We ran HSE06 on MgAg2SnSe4 (magnesium silver tin selenide) (I-42m, no. 121) ((110) in-plane biaxial strain of -0.75%) and found that its average volume per atom is 27 Å³ per atom.

We ran HISS on Ti2CoPd2Si4 (titanium cobalt palladium silicide) (P-3m1, no. 164) (-0.8% strain applied along the [11-20] axis) and found that its average volume per atom is 15 Å³ per atom.

We ran PBEsol on V3PtB4 (vanadium platinum boride) (Pmmm, no. 47) ((001) in-plane biaxial strain of +3%) and found that its average volume per atom is 10 Å³ per atom.

We ran r2SCAN on Hf3TiFe8 intermetallic (R3m, no. 160) ((10-10) in-plane biaxial strain of +1.5%) (remark: doubtful) and found that its average volume per atom is 14 Å³ per atom.

We ran AM05 on rocksalt TaC (Fm-3m, no. 225) and found that its average volume per atom is 11 Å³ per atom. Experiment gives it a volume of 11.04 Å³/atom (diffraction).

We ran HSE06 on Li3MgO (Pm-3m) and found that its average volume per atom is 14 Å³ per atom.

When COS (R3m, no. 160) ((10-10) in-plane biaxial strain of -1%) is calculated with rev-vdW-DF2, the average volume per atom is 21 Å³ per atom.

When SiCl2F3I (Cmce) is calculated with rVV10, the average volume per atom is 22 Å³ per atom.

We ran r2SCAN+rVV10 on triclinic V2Mg2O7 and found that its average volume per atom is 12 Å³ per atom. In experiments on it, the volume is 12.13 Å³/atom (diffraction).

When In2Se (C2/m) (+1.2% biaxial strain in the (100) plane) is calculated with PET-OMAD-S (machine-learned potential), the average volume per atom is 26 Å³ per atom.

When KLiMnO2 (potassium lithium manganese oxide) (C2/m, no. 12) (FM) is calculated with HSE06, the average volume per atom is 14 Å³ per atom.

When D1a Ni4Mo (+1.5% strain applied along the [110] axis) is calculated with PBEsol, the average volume per atom is 11 Å³ per atom. When unstrained Ni4Mo (I4/m) is measured, the volume is 11.66 Å³/atom (diffraction).

We ran PBEsol on Sc3GaAl3P7 (scandium gallium aluminum phosphide) (R3m, no. 160) and found that its average volume per atom is 22 Å³ per atom.

When Sn3HfTeS7 (Pm, no. 6) is calculated with rev-vdW-DF2, the average volume per atom is 24 Å³ per atom.

When Ga2AsSb (R3m) (+2% biaxial strain in the (10-10) plane) is calculated with MACE-MPA-0 (machine-learned potential), the average volume per atom is 27 Å³ per atom.

We ran rVV10 on Ti3Cu2In3 (P-62m) and found that its average volume per atom is 18 Å³ per atom.